Formula, Symmetry, Theory, Formation energy [eV per atom], experiment
cubic Ge3Sb4O12, "I-43d, cubic", r2SCAN, -1.59, -
monoclinic rubidium aluminum antimonide Rb6AlSb3, "P21/m, monoclinic", r2SCAN+rVV10, -0.57, -
orthorhombic Li3SbS4 (lithium thioantimonate), "Pmn21, orthorhombic", r2SCAN, -0.99, -
triclinic Pt3ZrS4O16, "P1, triclinic", r2SCAN, -1.22, -
rhombohedral K-Ag compound KAg, "R-3m, rhombohedral", rev-vdW-DF2, 0.03, -
trigonal nickel tin oxide Ni7SnO16, "P-3m1, trigonal", r2SCAN+U+rVV10, -0.75, -
rhombohedral BaPbF6 (barium hexafluoroplumbate), "R-3m, rhombohedral", r2SCAN, -2.95, -
monoclinic barium tungsten nitride BaWN3, "P21/c, monoclinic", r2SCAN, -0.79, -
cubic Si3As4, "P-43m, cubic", r2SCAN, -0.05, -
α-W2La2O9, -, HSE06, -2.84, "formation enthalpy -3707 kJ/mol, or -2.955 eV/atom"
tetragonal NbSiAs, "P4/nmm, tetragonal", r2SCAN, -0.64, -
monoclinic P4S4 (tetraphosphorus tetrasulfide), "P21/c, monoclinic", r2SCAN+rVV10, -0.16, P4S4 (phase not stated): formation enthalpy -170.5 kJ/mol (298 K)
hexagonal scandium silicide Sc5Si3, "P63/mcm, hexagonal", revTPSS, -0.85, formation enthalpy -719.1 kJ/mol (solute-solvent drop calorimetry at 1473 K)
Nb6Cr7, R-3m, r2SCAN, 0.16, -
rhombohedral indium bismuth telluride In2BiTe, "R-3m, rhombohedral", r2SCAN+rVV10, -0.19, -
tetragonal Ni-Al compound NiAl5, "I4/mcm, tetragonal", r2SCAN, -0.25, -